Calculated properties

## MnCrSbO6 (P42nm, No. 102)
PBE+U results
largest spin moment on one atom: 3.060 μB

## PdNiSi2 (Pmn21), +5.4% shear strain between [001] and [100]
PET-OMat-S (machine-learned potential) results
energy relative to the unstrained cell: 10.35 meV/atom
shear stress: 4.489 GPa

## ordered W0.75Mo0.25S2 (Imm2, No. 44), -1% (010) biaxial strain
DFT (r2SCAN) results
hole mass (harmonic mean over directions): 0.667 m_e

## RuIrGeSi (Pmn21, No. 31)
DFT (LDA) results
theoretical band gap: 0.00 eV

## AlGa2In2Sb5 (R3m, No. 160)
DFT (r2SCAN) results
remark: without LO-TO splitting
top optical phonon: 317 cm⁻¹

## ordered CdSe0.5Te0.5 (P-4m2, No. 115)
DFT (PBE) results
shear modulus (Hill average): 13.90 GPa
Young's modulus (Hill average): 37.32 GPa
elastic constant C11: 62.60 GPa
elastic constant C12: 22.53 GPa
elastic constant C13: 33.85 GPa

## PbSiC2 (P-6m2)
DFT (LDA) results
volume: 17.3 Å³ per atom

## In2Sb2S3Te2Se, nanosheet, at the lattice parameters of Bi2Sb2S3Te2Se
DFT (PBE) results
remark: doubtful
electron affinity: 4.22 eV

## ordered W0.25Mo0.75Te2 (Imm2, No. 44)
optB88-vdW results
hole mass (harmonic mean over directions): 1.301 m_e

## SmLaSb2Te2 (P4mm), -0.75% biaxial strain in the (100) plane
DFT (PBEsol) results
density of states within about 0.2 eV of the Fermi level: 1.470 states/eV per atom
spin polarisation near the Fermi level: 84.93 %
largest spin moment on one atom: 5.317 μB
energy relative to the unstrained cell: 0.912 meV/atom
mean in-plane stress, positive in tension: -0.674 GPa

## 2H-tungsten(IV) selenide (P63/mmc, No. 194), -0.5% (0001) biaxial strain
GFN1-xTB (tight binding) results
hole mass (harmonic mean over directions): 0.806 m_e
energy relative to the unstrained cell: 0.594 meV/atom
mean in-plane stress, positive in tension: -1.028 GPa
experiment: WSe2 (single layer, P63/mmc): hole mass = 0.54 m_e (monolayer, film, ARPES)

## Ga2InBN4 (P3m1, No. 156), pressure: 4 GPa
DFT (r2SCAN) results
lattice constant a: 3.112 Å
lattice constant c: 10.32 Å
density: 6.165 g/cm³
mean distance to the nearest neighbour: 1.812 Å
shortest distance from In to its first shell of neighbours: 2.046 Å
longest distance from In to its first shell of neighbours: 2.115 Å

## Si2SeCTe5 (P3m1)
rVV10 results
volume: 26.2 Å³ per atom

## ReSnS3Se (P3m1, No. 156)
rev-vdW-DF2 results
net moment: 0.15 μB per atom

## orthorhombic tridymite (silicon(IV) oxide) (C2221, No. 20)
PBE+D3 results
energy of formation: -2.75 eV per atom
experiment: SiO2 (α-quartz): formation enthalpy = -910.7 kJ/mol (298 K, assessed for consistency with phase equilibria)

## NbMoN2 (P3m1), at 8 GPa
DFT (PBE) results
volume: 12.2 Å³ per atom

## ReW (Cmmm, No. 65), -2% (100) biaxial strain
DFT (PBEsol) results
remark: doubtful: differences from other cells or methods may come from unequal k-meshes, smearings or other settings
lowest optical phonon at the zone centre (negative if imaginary): 112.5 cm⁻¹

## Zn2Mg2S3Se (P1, No. 1), P1 chemical order, 50% hetero-pairs
DFT (r2SCAN) results
energy of formation: -1.26 eV per atom

## NiCo2Si6 (P-3m1, No. 164), ε_[0001] = +2.4%, uniaxial
DFT (PBE) results
theoretical band gap: 0.00 eV

## iron orthotantalate (FeTaO4) (Cmm2, No. 35)
DFT (PBEsol) results
remark: not the ground state
volume: 11.2 Å³ per atom

## VCuKN2 (P-4m2, No. 115)
DFT (PBEsol) results
volume: 15.0 Å³ per atom

## perovskite cadmium metastannate
PBE+D3 results
mean electron mass: 0.13 electron masses

## Sn4PbSe5 (I4/mmm, No. 139), ε_[100] = +2.25%, uniaxial
hybrid DFT (HSE06) results
theoretical band gap: 0.00 eV

## W2TaTi (P4/mmm, No. 123)
PW91 results
density of states within about 0.2 eV of the Fermi level: 1.246 states/eV per atom
mean Fermi velocity: 4.728 10⁵ m/s